- La7Ir3 [P63mc]: DFT (PBE) density of states N(E) averaged over approximately E_F ± 0.4 eV 1.110 states/eV per atom
- rock-salt sodium bromide [Fm-3m]: DFT (PBEsol) relative permittivity ε_r (electronic contribution, averaged over directions) 2.943, long-wavelength index of refraction (isotropic average) 1.716, n_e − n_o 0.000; vs observed: electronic permittivity 2.59, refractive index 1.6412 (at 589.3 nm)
- Ti2PdAu [Pmm2], [001] axis strained by +1.5%, remaining dimensions unchanged: DFT (PBEsol) density of states N(E) averaged over approximately E_F ± 0.2 eV 1.131 states/eV per atom, average Fermi velocity 2.627 10⁵ m/s, strain energy E_s 2.936 meV atom⁻¹, uniaxial normal stress (compression negative) 3.948 GPa
- ordered Sn0.5Si4.5C [Cm]: DFT-LDA density of states N(E) averaged over approximately E_F ± 0.4 eV 0.124 states/eV per atom
- CuZnInSb2 [Pmmm], at 6 GPa: r2SCAN meta-GGA average volume per atom 21.1 Å^3/atom
- GaAl2As3 [P3m1], under uniaxial strain of -0.8% in the [1-100] direction: GW (G0W0 from PBE) calculated lowest direct bandgap 1.959 eV
- Co4Cu3 [P3m1], +4.5% shear strain between [1-100] and [11-20]: PET-OMat-S (machine-learned potential) strain energy E_s 5.039 meV atom⁻¹, τ_shear 3.178 GPa
- TaNb2VO10 [Pm]: HSE06 hybrid DFT calculated lowest direct bandgap 2.613 eV